{"formula": "TaNbC₂", "sg": "P6̄m2", "xc": "PBE", "N(E) within ~0.2 eV of EF [states/eV per atom]": 0.420, "mean Fermi velocity ⟨vF⟩ [10⁵ m/s]": 6.313}
{"formula": "K₃BrI₂", "sg": "P3̄m1", "case": "(101̄0) face, slab thickness = 4.3 Å", "xc": "PBE", "ionization potential (IP) [eV]": 5.18}
{"formula": "LiMg₂", "sg": "R32", "case": "(101̄0) face, slab thickness = 6.3 Å", "xc": "PBE", "γ_surf [J m⁻²]": 0.66}
{"formula": "Cs₂Te₃", "sg": "Cc", "case": "neutral Te vacancy (VTe) (7-fold site), supercell of 30 atoms, under cesium-rich conditions", "xc": "PBE", "energy of formation [eV]": -0.70}
{"formula": "Pb4SnS2Se3", "sg": "R-3m", "xc": "PBE", "remark": "doubtful: the gap is so narrow that the bands may be inverted", "conduction-band effective mass [m₀]": 0.12}
{"formula": "Mg₂HgZnSe₄", "sg": "Cm", "xc": "PBEsol", "atomic volume [A^3/atom]": 25.9}
{"formula": "In2Ga3Sb5", "sg": "Imm2", "xc": "PBEsol", "lowest Γ-point phonon frequency excluding acoustic modes (imaginary reported as negative) [cm-1]": 31.41}
{"formula": "RuTi", "sg": "Pm3̄m", "xc": "LDA", "unit cell dimension a [Å]": 3.022, "density [g/cm3]": 8.965, "average nearest-neighbor distance [Å]": 2.617, "shortest interatomic distance d_min [Å]": 2.617, "experimental value": "a = 3.06 Å"}
{"formula": "Ba₂ZrTiO₆", "sg": "Fm3̄m", "case": "neutral Ba vacancy (VBa), 30-atom host supercell, chemical potentials taken from the elemental phases", "xc": "SevenNet-0 (machine-learned potential)", "energy of formation [eV]": 8.19}
{"formula": "KO₃Cl", "case": "(010)-oriented film, thickness of about 8 Å, with substitution of the outermost O by S", "xc": "HSE06@PBE", "calculated min. direct gap [eV]": 4.720}
{"formula": "orthorhombic perovskite NaTaO₃", "sg": "Pnma", "xc": "PBEsol", "unit cell dimension a [Å]": 5.532, "length of lattice vector b [Å]": 7.787, "lattice parameter c [Å]": 5.471, "density [g/cm3]": 7.100, "average nearest-neighbor distance [Å]": 2.066, "shortest interatomic distance d_min [Å]": 1.982, "experimental value": "a = 5.658, b = 7.931, c = 5.588 Å (diffraction, on the paper's own axes), density 7.127 g/cm³ (single crystal)"}
{"formula": "Li4Ag4S3O", "sg": "Imm2", "xc": "SevenNet-0 (machine-learned potential)", "elastic-constant Debye temperature TD [K]": 180.9}
{"formula": "γ-TaNO", "xc": "LDA", "remark": "doubtful: it includes the strain energy of another functional's geometry", "heat of formation [eV/atom]": -2.41}
{"formula": "beta-MoSi₂", "sg": "P6₂22", "xc": "LDA", "heat of formation [eV/atom]": -0.55, "experimental value": "MoSi2 (I4/mmm): formation enthalpy -31 kcal/mol (298 K)"}
{"formula": "Ta5Ge3", "sg": "I4/mcm", "case": "As substituting for Ge (10-fold site), 8.33% As", "xc": "r2SCAN", "unit cell dimension a [Å]": 6.626, "lattice parameter c [Å]": 12.04, "average distance from the impurity site to the 10 nearest atoms [Å]": 2.799, "volume change per atom [%]": -0.076}
{"formula": "VMoN₂", "sg": "P6̄m2", "case": "(112̄0) face, slab thickness = 5.6 Å", "xc": "r2SCAN", "E_vac − EF [eV]": 3.82}
{"formula": "PdSeS", "sg": "P2₁/c", "case": "neutral antisite Se on the S sublattice (SeS), 24-atom supercell", "xc": "PBEsol", "maximum displacement of a host atom from its unrelaxed position [Å]": 0.068}
{"formula": "ZrSnS2Se2", "sg": "P2/m", "case": "sheet, 1 layer", "xc": "LDA", "remark": "doubtful", "N(E) within ~0.2 eV of EF [states/eV per atom]": 0.168}
{"formula": "Zn3SSe2", "sg": "P3m1", "case": "(11-20) surface, 6.0 Å film", "xc": "HSE06@PBE", "electron affinity χ [eV]": 3.49}
{"formula": "HfZrGe₂O₈", "sg": "I4̄m2", "xc": "LDA", "heat of formation [eV/atom]": -2.91}
{"formula": "Pb₆SeSTe₄", "sg": "Cmmm", "xc": "TPSS", "remark": "doubtful: the gap is so narrow that the bands may be inverted", "hole effective mass (harmonic mean over directions) [m₀]": 0.122}
{"formula": "Ga4TeSeS2", "case": "sheet", "xc": "vdW-DF", "remark": "doubtful", "ionization potential (IP) [eV]": 5.51}
{"formula": "Pd₃IrCo₆", "sg": "Pm", "xc": "PBEsol", "avg. distance from Ir to its 12 NNs [Å]": 2.600, "avg. distance from Pd to its 12 NNs [Å]": 2.616}
{"formula": "SrPbHfTiO₆", "sg": "Pmmm", "xc": "r2SCAN", "remark": "doubtful: it includes the strain energy of another functional's geometry", "mixing enthalpy with respect to P4/mmm Sr₂HfTiO₆ and P4/mmm Pb₂HfTiO₆ [meV atom⁻¹]": -0.260}